Mg2O3Zn (No. 164), -1% axial strain in the [0001] direction by PBEsol+D3(BJ) -> calculated band gap 3.30 eV
FeHO2 (No. 2), 6 GPa by LDA+U -> calculated band gap 1.99 eV
SnS (Pnma), on the lattice of SnSe by PBE+rVV10L -> calculated band gap 1.32 eV; vs observed: unstrained SnS (orthorhombic, Pnma): band gap 1.08 eV
MgO2Sn (No. 166) by PBE+D2 (remark: doubtful: the gap is so narrow that the bands may be crossed or inverted) -> calculated band gap 0.12 eV
CdSe2Te2Zn3 (No. 6) by GW (G₀W₀@PBE) -> calculated band gap 1.27 eV
AsO4P (No. 62), -1.6% isotropic strain within the (001) plane by rev-vdW-DF2 -> calculated band gap 4.57 eV
CNNb2 (No. 59), -2% axial strain in the [001] direction by PW91 -> calculated band gap 0.00 eV
Na2O (Pn-3m), at 2 GPa by HSE06@PBE -> calculated band gap 2.05 eV
AlAs3In2 (No. 6), -2.4% axial strain in the [100] direction by HSE06@PBE -> calculated band gap 0.95 eV
ScCu2AlO4 (P-3m1) by DFT-PBEsol -> calculated band gap 2.01 eV
OSb2Se2 (No. 129) by MS2 -> calculated band gap 0.00 eV
NbS3SeW, 2D slab, uniaxially strained in-plane by +1.5%, normal to a shortest lattice vector, remaining dimensions unchanged by GFN1-xTB (tight binding) -> calculated band gap 0.00 eV
Ba2ZrTiO6 (P4/mmm), +1% uniaxial strain along [001] by DFT-r2SCAN -> calculated band gap 2.68 eV; vs observed: unstrained Ba2ZrTiO6 (alloy, Pm-3m): band gap 3.3 eV (diffuse reflectance)
HfZrTi2O8 (Cm) by DFT-HSE06 -> calculated band gap 5.06 eV
CsCl-type lithium chloride by DFT-r2SCAN -> calculated band gap 5.27 eV; vs observed: LiCl (rock salt, Fm-3m): band gap 9.4 eV (mostly low-temperature values)
ordered W0.5Mo0.5Se2 (No. 187), under biaxial strain of +2.25% in the (0001) plane, other dimensions fixed by B3PW91 -> calculated band gap 1.63 eV; vs observed: W0.5Mo0.5Se2 (monolayer, P63/mmc): optical gap 1.57 eV (monolayer, 300 K, photoluminescence)